compound; space group; system; theory; remark; result; observed
tetragonal stannous fluoride(001) surface; -; t_film = 8.2 Å; PBE; doubtful: it includes the strain energy of another functional's geometry; surface energy γ 0.25 J/m^2; -
beta-indium(I) chloride; Cmcm; point defect V_Cl[0], 24-atom simulation cell, Cl-rich chemical potentials; PET-MAD-S 1.6 (machine-learned potential); -; E_form 3.25 eV; -
BVS4(100) surface; I-4; t_film = 10.1 Å; PBEsol; -; ionisation energy 5.25 eV; -
2H-WS2; P63/mmc; -; LDA; -; calculated band-gap energy 0.82 eV; band gap 1.3 eV (approximate)
ordered Bi2S1.5Se1.5; C2/m; nanosheet, 2L; MACE-MPA-0+D3(BJ) (machine-learned potential); -; energy of cleavage 0.34 J/m^2; -
LaGd3Pt4Bi4; P-43m; -; PBE; -; V/N 26.7 Å³ per atom; -
HfTiCN; R3m; -; r²SCAN+SOC; -; calculated band-gap energy 0.00 eV; -
Li2HfF6; P-31m; (11-20) surface, 5.0 Å film; PBE; -; E_vac − E_CBM 1.62 eV; -
CIPSe (CuInP2Se6); P-31c; nanosheet, 2L; PBEsol+D3(BJ); -; ionisation energy 5.68 eV; -
YKS2(11-20) surface; R-3m; t_film = 4.1 Å; r²SCAN+D3(BJ); -; calculated band-gap energy 3.56 eV; YKS2 (R-3m): band gap 4.01 eV (doped, band edge in photoluminescence excitation)
Sn2AuLi(10-10) surface; P-3m1; t_film = 11.2 Å; LDA; -; surface energy γ 0.79 J/m^2; -
alpha-tin monosulfide; Pnma; -; rev-vdW-DF2; -; calculated band-gap energy 0.93 eV; band gap 1.09 eV (Pnma)
NbTa2N5; Cmc2_1; -; PBE0@PBE; -; calculated band-gap energy 2.84 eV; -
SnBa2(010) surface; Pnma; t_film = 8.3 Å; PBE+D3(BJ); -; work function Φ 2.68 eV; -
β-silicon nitride; -; point defect Li_i[0], 42-atom simulation cell, Si-rich chemical potentials; PBE+D3; doubtful: it includes the strain energy of another functional's geometry; E_form 2.04 eV; -
ZrBr4; P2/c; -; TPSS; doubtful; me* 2.77 m0; -
orthorhombic tridymite (silica); C222_1; (110) surface, t_film = 13.2 Å; r2SCAN; -; E_vac − E_CBM 4.18 eV; SiO2 (amorphous): electron affinity 0.9 eV (300 K, approximate)
FeCo(110) surface; Pm-3m; t_film = 9.9 Å; PBE+D2; doubtful: it includes the strain energy of another functional's geometry; surface energy γ 2.99 J/m^2; -
ordered Sn0.25Ge0.125Si0.625; Pm; -; r2SCAN; -; V/N 23.8 Å³ per atom; -
ordered Hf0.5Zr0.5O2(100) surface; P2_1; t_film = 15.3 Å; r2SCAN; -; calculated band-gap energy 4.02 eV; -
ordered Ga0.5Al0.5Sb; Cm; point defect Sb_i[0], 36-atom supercell, referenced to the pure elements; PBE; doubtful: it includes the strain energy of another functional's geometry; E_form 3.20 eV; -
ScInO3(001) surface; C2/m; t_film = 13.1 Å; MACE-MPA-0 (machine-learned potential); -; surface energy γ 0.76 J/m^2; -
PdNiGeSi; Pmm2; -; r2SCAN; -; calculated band-gap energy 0.00 eV; -
C15 Mo2Zr; Fd-3m; point defect Ta_Zr, sublattice concentration 1/8; PBEsol; -; substitution energy E_sub 0.55 eV; -
Fe5PtNi4; Pmmm; (110) surface, 8.4 Å film; AM05; -; net magnetization 1.71 μB/atom; -
Gd2O2Se; P-3m1; (10-11) surface, 12.0 Å film; PBEsol; -; ionisation energy 1.95 eV; -
trigonal tellurium(0001) surface; P3_121; t_film = 8.0 Å; PBE; -; surface energy γ 0.53 J/m^2; -
ordered Ni2Ge0.5Si0.5; Pmn2_1; point defect Al_Si, sublattice concentration 1/4; rev-vdW-DF2; -; density of states N(E) averaged over approximately EF ± 0.4 eV 0.439 states/eV per atom; -
1T-tin diselenide; -; nanosheet, 4L; PBEsol+D3(BJ); -; me* 0.31 m0; -
tetragonal germanium disulfide(110) surface; I-42d; t_film = 9.8 Å; PBE; -; E_vac − E_CBM 4.60 eV; -
NiFeB2; C2/m; point defect N_i[0], 24-atom host supercell; PBEsol; -; maximum displacement of a host atom from its unrelaxed position 0.321 Å; -
Co6TiMgC2; P4/mmm; point defect Ti_Mg[0], 40-atom supercell, referenced to the pure elements; SevenNet-0 (machine-learned potential); -; E_form -0.90 eV; -